| Crystal | Space group | System | Functional | Remark | Result | measured |
|---|---|---|---|---|---|---|
| ZnMg3O4 | #221 | - | DFT (r2SCAN) | - | formation energy from the elements -2.61 eV atom⁻¹ | - |
| SnCSi | P3m1 | neutral C vacancy (next to 1 Si), 24-atom cell, from the pure elements | DFT (r2SCAN) | doubtful: it includes the strain energy of another functional's geometry | defect formation enthalpy ΔH_f 0.89 eV | - |
| Pd2CaAs2(100) surface | #139 | 6.4-Å-thick slab | r2SCAN+rVV10 | doubtful | E_vac − E_F 4.07 eV | - |
| zincblende MgTe(110) surface | - | 6.9-Å-thick slab | hybrid DFT (HSE06) | - | calculated band-gap energy 3.07 eV | bulk MgTe (F-43m): band gap 3.5 eV (quoted in the Experimental column of Table 1) |
| W2CO | P3m1 | (11-20) surface, 4.4 Å film | DFT (PBE) | doubtful: it includes the strain energy of another functional's geometry | E_surf 1.44 J m-2 | - |
| Zn2GeSiN4 | #7 | - | PBEsol+D3 | - | effective mass of electrons 0.24 m0 | - |
| La2AsN | #123 | - | DFT (PBE) | - | mixing energy relative to LaN and LaAs in the Fm-3m structure 366.4 meV per atom | - |
| Ni | - | film with its surfaces parallel to the (0001) planes, approximately 12 Å thick, with Co on the outermost Ni sites | DFT (PBEsol) | - | density of electronic states g(E) within roughly 0.2 eV on either side of the Fermi level 1.468 states/eV per atom; spin polarization around the Fermi energy -77.77 %; largest on-site spin moment 1.741 Bohr magnetons | - |
| CrTiN2(110) surface | #123 | 4.2-Å-thick slab | DFT (r2SCAN) | doubtful: it includes the strain energy of another functional's geometry | E_surf 1.40 J m-2 | - |
| HfSiC2 | #156 | point defect Al_Si (site 3 of 3), substitution level 1/9 | DFT (PBE) | doubtful | total spin moment m_s of the cell 0.477 Bohr magnetons; largest on-site spin moment 0.023 Bohr magnetons | - |
| Ga3AlZn6O12 | #6 | - | SevenNet-l3i5 (machine-learned potential) | - | mean atomic volume 11.4 A^3/atom | - |
| SnHfGeSiO8 | #47 | - | MACE-MPA-0 (machine-learned potential) | doubtful: the cell and its end members may not have kept one structure | mixing energy relative to HfGe2SiO8 and HfSn2SiO8 in the Pmmm structure 35.55 meV per atom | - |
| SnSiO4(010) surface | #65 | 6.4-Å-thick slab | DFT (PBEsol) | - | E_surf 1.07 J m-2 | - |
| CuZr2 | I4/mmm | (001) surface, 22.1 Å film | DFT (PBEsol) | - | E_surf 2.31 J m-2 | - |
| WNbSe2S2 | #156 | point defect V_Nb^{0}, 24-atom cell, μ_i = μ_i(pure element) | PBE+D3(BJ) | - | defect formation enthalpy ΔH_f 4.69 eV | - |
| Al2Ga3PSbAs3 | #8 | - | PET-OMat-S (machine-learned potential) | - | formation energy from the elements -0.33 eV atom⁻¹ | - |
| In2Ga2S3Se | P3m1 | neutral S-on-Se antisite, under +1.5% of biaxial strain in the (0001) plane, 32-atom cell, from the pure elements | PBE+D4 | doubtful: it includes the strain energy of another functional's geometry | defect formation enthalpy ΔH_f -0.35 eV | - |
| PbTa2SiGe4 | #111 | - | DFT (r2SCAN) | - | formation energy from the elements 0.65 eV atom⁻¹ | - |
| cuprite (Cu2O) | - | (111) face, 4.9-Å-thick slab | DFT (r2SCAN) | - | calculated band-gap energy 0.98 eV | bulk Cu2O (cuprite, Pn-3m): band gap 2.06 eV |
| Ga4SnSe7 | #7 | point defect V_Ga^{0} (site 3 of 4), 24-atom host supercell | SCAN | - | calculated widest DOS gap near the Fermi level E_F 0.236 eV; calculated E_LUMO − E_HOMO 0.000 eV | undoped Ga4SnSe7 (monoclinic, Pc): band gap 2.55 eV (single crystal) |
| BiSb3Te6 | Cm | neutral Te vacancy (next to 1 Bi and 2 Sb), 30-atom cell, from the pure elements | PBE+D3 | doubtful: it includes the strain energy of another functional's geometry | defect formation enthalpy ΔH_f 1.39 eV | - |
| α-GeTe(11-20) surface | #160 | 4.2-Å-thick slab | DFT (PBE) | - | EA 3.78 eV | GeTe (R3m): electron affinity 4.2 eV (2e+20 carriers per cm³, from Al-Al2O3-GeTe junction, tunnelling) |
| pyrite-type NiS2 | Pa-3 | - | DFT (PBEsol) | - | mean atomic volume 14.0 A^3/atom | volume 15.24 Å³/atom (135 K, diffraction) |
| GaAlIn4PAs5 | #8 | - | DFT (PBEsol) | doubtful: the gap is so narrow that the bands may be crossed or inverted | calculated band-gap energy 0.11 eV | - |
| Sr3AsBr3 | Pm-3m | - | DFT (LDA) | - | mean atomic volume 32.4 A^3/atom | - |
| HfSnGe2O8 | C222 | - | MACE-MPA-0 (machine-learned potential) | - | mean atomic volume 12.6 A^3/atom | - |
| Ag(111) surface | - | 9.6-Å-thick slab | MEAM (force field) | - | E_surf 0.83 J m-2 | Ag (Fm-3m): mean surface energy 1.14 J/m² (crystal-vapour) |
| orthorhombic PdS2 | - | - | rVV10 | - | formation energy from the elements -0.39 eV atom⁻¹ | formation enthalpy -19.4 kcal/mol (298 K) |
| GaInTe2 | #166 | - | DFT (r2SCAN) | - | cell parameter a 4.281 Å; lattice parameter c 20.98 Å; crystal density 6.580 g/cm3; mean nearest-neighbour (NN) spacing 3.010 Å; minimum nearest-neighbour distance 2.992 Å | - |
| ReMoS3Se | #156 | point defect Sb_Se, 1-in-4 doping, with -3% equibiaxial strain parallel to (0001) | PBE+D3(BJ) | - | cell parameter a 3.041 Å; lattice parameter c 12.66 Å; mean dopant-site bond length (CN = 3) 2.813 Å; change in average atomic volume 0.317 % | - |
| Mg2GeSiN4 | #7 | point defect C_N (site 1 of 4), substitution level 1/16 | PBE+D3 | - | calculated widest DOS gap near the Fermi level E_F 2.649 eV; calculated E_LUMO − E_HOMO 0.452 eV | - |
| W3MoTe2Se6 | Pm | - | PBE+D3(BJ) | - | crystal density 8.802 g/cm3; mean nearest-neighbour (NN) spacing 2.575 Å; cell parameter a 6.066 Å; b 3.312 Å; lattice parameter c 13.06 Å; conventional unit-cell parameter β 98.18 deg | - |